rhombohedral Bi2 S1 Te2 (space group No. 160) by PBE+D3(BJ) → lattice constant a 4.264 Å, lattice constant c 28.97 Å, density 7.701 g/cm³, mean distance to the nearest neighbour 2.969 Å, shortest distance from Te to its first shell of neighbours 3.031 Å, longest distance from Te to its first shell of neighbours 3.276 Å [lab value: Bi2 S1 Te2 (tetradymite, R-3m): density 7.5 g/cm³ (natural mineral)]
trigonal Ca2 H1 N1 (space group No. 164) by GW (G0W0 from PBE) → calculated smallest direct gap 2.642 eV
trigonal ordered In₀.₇₅Ga₀.₂₅Se (space group No. 156), +2.4% uniaxial strain along [1-100] by PBE+D3(BJ) → calculated band gap 0.2 eV
V2TaTiC4 (space group C2/m) by PET-OMat-S (machine-learned potential) → volume 10 Å³ per atom
tetragonal Co1 La2 O6 Si1 (space group No. 123) by MACE-MPA-0 (machine-learned potential) → elastic constant C44 55.91 GPa, Poisson's ratio (Hill average) 0.313, longitudinal speed of sound in a polycrystal 6.170 km/s, transverse speed of sound in a polycrystal 3.216 km/s, elastic Debye temperature 475.6 K
HfZr2Nb2N5 (space group R3m), -1.6% biaxial strain in the (0001) plane by r2SCAN (remark: doubtful: the k-mesh, or the interpolation on it, may be too coarse) → shortest distance from N to its first shell of neighbours 2.209 Å, longest distance from N to its first shell of neighbours 2.293 Å
orthorhombic Mg2 O4 Zr1 (space group No. 74), +1% uniaxial strain along [010] by PBEsol → mean electron effective mass 1.20 electron masses
β-Li₃VO₄, +0.8% uniaxial strain along [010] by r²SCANh → calculated band gap 5.2 eV [lab value: unstrained Li3VO4 (Pmn21): optical gap 3.87 eV (single crystal, UV-visible transmission edge)]
γ-In2S3 (space group P-3m1) by GLLB-SC → calculated smallest direct gap 1.944 eV [lab value: In2S3 (β, tetragonal, spinel type, I41/amd): smallest direct gap 2.03 eV]
CuO (space group P63/mmc) by PBE (remark: doubtful) → density of states within about 0.4 eV of the Fermi level 0.941 states/eV per atom
Ba2RuSnO6 (space group Fm-3m), at 6 GPa by PBEsol → density of states within about 0.2 eV of the Fermi level 0.433 states/eV per atom, spin polarisation near the Fermi level -92.41 %, largest spin moment on one atom 1.354 μB
trigonal ordered In₀.₂₅Ga₀.₂₅Al₀.₅N (space group No. 156), +0.5% uniaxial strain along [1-100] by PBEsol → lattice constant a 3.234 Å, lattice constant c 10.56 Å, density 5.131 g/cm³, mean distance to the nearest neighbour 1.929 Å, shortest distance from N to its first shell of neighbours 1.870 Å, longest distance from N to its first shell of neighbours 2.182 Å